DFT results

PBE+D3(BJ) gives NiSe (P4/nmm, No. 129) a volume of 16.7 Å³/atom. When NiSe (P63/mmc) is measured, the volume is 15.55 Å³/atom (diffraction).
PBE gives HfTi3N4 (C2/m) a volume of 10.2 Å³/atom.
PET-OMAD-S (machine-learned potential) predicts that CdGe2Li2Sn (R3m, No. 160) has a volume of 20.8 Å³/atom.
PET-OMat-S (machine-learned potential) predicts that Fe2MnNi4Pt (Pmm2, No. 25) has a volume of 12.1 Å³/atom.
Stillinger-Weber (force field) predicts that Cd3Se4TeZn2 (Cm, No. 8) has a volume of 26.8 Å³/atom.
LDA gives ordered Al0.75In0.25 (I4/mmm, No. 139) a volume of 18.1 Å³/atom.
WC gives delafossite AgAlO2 (R-3m, No. 166) a volume of 11.1 Å³/atom. When AgAlO2 (P63/mmc) is measured, the volume is 11.09 Å³/atom (diffraction).
SevenNet-0 (machine-learned potential) gives Cd4SSeTe2 (Pm, No. 6) a volume of 32.1 Å³/atom.
vdW-DF-cx predicts that LaPd2P2 (Fmmm) has a volume of 17.3 Å³/atom.
PBE gives In2GaAlSb3As (Cm) a volume of 31.5 Å³/atom.
PBEsol gives N2NbZr (P-6m2, No. 187) a volume of 11.1 Å³/atom.
PET-MAD-S 1.6 (machine-learned potential) gives fluorite-type CoSi2 a volume of 12.5 Å³/atom. Experimentally, it has a volume of 12.87 Å³/atom (diffraction).
PBE gives Ge4Mg3O12Zn (C2, No. 5) a volume of 11.4 Å³/atom.
PBEsol gives PdSSe (Pca2_1, No. 29) a volume of 19.9 Å³/atom.
PBE predicts that diamond cubic Si has a volume of 20.4 Å³/atom. In experiments on it, the volume is 20.02 Å³/atom (298 K, diffraction).
AM05 gives KLaO6Zr2 (I-42m, No. 121) a volume of 13.7 Å³/atom.
AM05 gives BCZr2 (R-3m, No. 166) a volume of 13.5 Å³/atom.
LDA gives CNV2 (P4/mmm, No. 123) a volume of 8.4 Å³/atom.
PET-OMAD-S (machine-learned potential) predicts that H2LiN (Fddd, No. 70) has a volume of 7.7 Å³/atom. When H2LiN (I-4) is measured, the volume is 8.13 Å³/atom (diffraction).
PBE gives C3NTa2W2 (Fmm2, No. 42) a volume of 10.9 Å³/atom.
PET-MAD-S 1.6 (machine-learned potential) gives CuPt (C2/m, No. 12) a volume of 13.6 Å³/atom.
r2SCAN predicts that 2H-GaSb has a volume of 28.8 Å³/atom.
PET-OMAD-S (machine-learned potential) gives SrCaPb6 (P4/mmm) a volume of 29.5 Å³/atom.
PBEsol gives ordered RuGe0.5Si0.5 (P2_1, No. 4) a volume of 13.5 Å³/atom.